Computed values

When Bi1 Ca4 Cl1 S2 [I4/mmm] is calculated with PBEsol, the bulk modulus B is 46 GPa.
We ran PET-OMat-S (machine-learned potential) on N3 Nb1 Sr3 [Cmcm] (lattice fixed to that of Ca3NbN3) and found that its bulk modulus B is 123 GPa.
When Co6 Hf2 Sc3 Ta1 [Cmmm] (lattice fixed to that of Sc3Hf2TaIr6) is calculated with PBEsol, the bulk modulus B is 83 GPa.
When Hg2 Mg3 Se5 [I-4m2] is calculated with PET-MAD-S 1.6 (machine-learned potential), the bulk modulus B is 47 GPa.
We ran PET-OMAD-S (machine-learned potential) on ScPt5Ga2 [I4/mmm] and found that its bulk modulus B is 194 GPa.
We ran MACE-MPA-0 (machine-learned potential) on Cu8Ru [I4/mmm] and found that its bulk modulus B is 145 GPa.
When Ag4Cu3Al [I4/mmm] (on the lattice of Pt4Cu3Al) is calculated with PBEsol, the bulk modulus B is 190 GPa.
We ran LDA on AuIn3P2Te2 [P-4m2] and found that its bulk modulus B is 63 GPa.
We ran r2SCAN on Mg3 S4 Zn1 [P-43m] and found that its bulk modulus B is 29 GPa.
When Co4 Ti5 W1 [P4/mmm] is calculated with EAM (force field), the bulk modulus B is 143 GPa.
When Al2 Po1 Te2 [Imm2] is calculated with HSE06, the bulk modulus B is 23 GPa.
We ran PET-OMAD-S+D3(BJ) (machine-learned potential) on S4 Se1 Zr1 [P2/m] and found that its bulk modulus B is 46 GPa.
We ran SevenNet-l3i5 (machine-learned potential) on Cu5 Mg1 S5 Se1 [P3m1] and found that its bulk modulus B is 82 GPa.
We ran r2SCAN+rVV10 on Hf1 Nb1 S6 Sn1 [R3] and found that its bulk modulus B is 36 GPa.
We ran PET-OMat-S (machine-learned potential) on Ag1 P1 Rh5 [P4/mmm] and found that its bulk modulus B is 198 GPa.
When Hf3 Pd5 [P4/mmm] is calculated with BEEF-vdW, the bulk modulus B is 151 GPa.
When N1 Sc2 Y1 Zn1 [P4/mmm] is calculated with HISS, the bulk modulus B is 108 GPa.
When Fe2 Ni3 Pd3 [Pmmm] is calculated with LDA, the bulk modulus B is 231 GPa.
We ran PET-MAD-S 1.6 (machine-learned potential) on Ag1 Hf1 Zr2 [P4/mmm] and found that its bulk modulus B is 89 GPa.
When Co2 Pt7 [P-31m] is calculated with EAM (force field), the bulk modulus B is 280 GPa.
When C10H5ClF2P2OS [P-1] is calculated with rVV10, the bulk modulus B is 13 GPa.
We ran PET-OMat-S (machine-learned potential) on In1 Pd4 Sb1 Sn2 [Pmm2] and found that its bulk modulus B is 93 GPa.
We ran r2SCAN on CrB-type YGe [Cmcm] and found that its bulk modulus B is 84 GPa.
We ran r2SCAN on Zr4CuIn3 [P4/mmm] (on the lattice of Zr4AuIn3) and found that its bulk modulus B is 92 GPa.
When Cu3 Fe2 Ge1 [P63/mmc] is calculated with SevenNet-0 (machine-learned potential), the bulk modulus B is 139 GPa.
When zinc-blende strontium monoxide is calculated with PBEsol (remark: doubtful), the bulk modulus B is 66 GPa. Measurements on SrO (Fm-3m) find a bulk modulus of 88 GPa (ultrasonic pulse-echo).
We ran SevenNet-l3i5 (machine-learned potential) on Au4Ag [I4/m] and found that its bulk modulus B is 125 GPa.
When Cu1 Sn1 Sr1 [P63/mmc] is calculated with vdW-DF-C09 (remark: doubtful: it relaxed to a cell whose proportions differ from the given one's by over 8%), the bulk modulus B is 46 GPa.
We ran PET-OMAD-S+D3(BJ) (machine-learned potential) on Cu1 In2 Li1 S2 Se2 [C2] and found that its bulk modulus B is 54 GPa.
We ran r2SCAN+D3(BJ) on C3 Nb5 Ta1 Te6 [Cm] (lattice fixed to that of TaNb5C3Se6) (remark: doubtful: a control may not isolate what it is meant to, or may not be quite as described) and found that its bulk modulus B is 158 GPa.
We ran HSE06 on As3 Ga1 In3 Sb1 [Amm2] (lattice fixed to that of In3GaP3Sb) and found that its bulk modulus B is 80 GPa.
We ran PET-OMat-S (machine-learned potential) on Co1 Rb1 S2 [R-3m] and found that its bulk modulus B is 62 GPa.